Calculated properties

Within HSEsol, MgTi2O4 in Fd-3m, no. 227 is found to have a computed band gap of 0.0 eV.
VFe4AlSi2 in R-3m, no. 166 ((10-10) in-plane biaxial strain of -2.25%) was studied in r²SCAN, where its computed band gap equals 0.5 eV.
Mg3Y in Pm-3m, no. 221 was studied in HSE, where its computed band gap equals 0.0 eV.
NaBO2 in Cmc2_1, no. 36 (ε_[010] = +1.5%, uniaxial) was studied in DD-RSH-CAM, where its computed band gap equals 9.4 eV.
Within TM, Ga3BN2P2 in P3m1 is found to have a computed band gap of 0.0 eV.
InSb-I (pressurized to 2 GPa) was studied in B1WC, where its computed band gap equals 0.6 eV. Measurements on InSb (sphalerite, F-43m) at ambient pressure find a band gap of 0.17 eV (300 K, direct).
LiMgH3 in R3c, no. 161 (+2.25% shear deformation between [11-20] and [1-100]) was studied in HSE, where its computed band gap equals 5.1 eV.
Within HSE, In4N2PSb in P3m1, no. 156 is found to have a computed band gap of 0.0 eV.
Within r²SCAN, MoAs in P-6m2, no. 187 (ε_[0001] = -3%, uniaxial) is found to have a computed band gap of 0.0 eV.
Within HSE, SrRhGe3 in I4mm, no. 107 (pressurized to 5 GPa) is found to have a computed band gap of 0.0 eV.
Ag2NiSn in P4/mmm, no. 123 was studied in WC, where its computed band gap equals 0.0 eV.
ordered Mg0.75Zn0.25O in P4/mmm, no. 123 was studied in WC, where its computed band gap equals 2.6 eV.
Within r²SCAN, RuIr in Pmma, no. 51 is found to have a computed band gap of 0.0 eV.
Zr2PdSb3 in P-4m2, no. 115 ((001) in-plane biaxial strain of +3%) was studied in SCAN, where its computed band gap equals 0.0 eV.
Within HSE, Cd2Ga2O5 in R3m, no. 160 (constrained to the Zn2Ga2O5 lattice) is found to have a computed band gap of 1.9 eV.
Ti2Pt2GePb in R3m, no. 160 was studied in EV93, where its computed band gap equals 0.7 eV.
MoRu3Al2 in P4/mmm, no. 123 was studied in LDA (VWN), where its computed band gap equals 0.0 eV.
Within MS0, TaRuNiCu in Pmmm (-0.8% biaxial strain in the (001) plane) is found to have a computed band gap of 0.0 eV.
BiSBr in P2_1/m, no. 11 was studied in SCAN+rVV10, where its computed band gap equals 1.5 eV. When BiSBr (Pnma) is measured, the band gap is 1.95 eV (experimental value quoted from Springer Materials).
BeGa2SiN4 in I-42m, no. 121 (constrained to the BeAl2SiN4 lattice) was studied in sX-LDA, where its computed band gap equals 4.4 eV.
ordered In0.2Al0.8N in R-3m, no. 166 ((0001) in-plane biaxial strain of -1.6%) was studied in HSE, where its computed band gap equals 4.3 eV. In experiments on In0.2Al0.8N (alloy, P63mc), the band gap is 4.24 eV (film, along c, 300 K, spectroscopic ellipsometry).
Within GGA-PBEsol, AlGa3GeO8 in Cm, no. 8 is found to have a computed band gap of 2.6 eV.
Al3NPSb in P3m1, no. 156 was studied in MS1, where its computed band gap equals 0.0 eV.
Within LDA, CuSnAs in P6_3mc, no. 186 is found to have a computed band gap of 0.0 eV.